GGA-PBEsol gives manganese diboride (MnB2) in P6/mmm, no. 191 (under biaxial strain of +3% in the (0001) plane) a volume of 8 Å^3/atom. In experiments on unstrained MnB2 (P6/mmm), the volume is 7.92 Å³/atom (diffraction).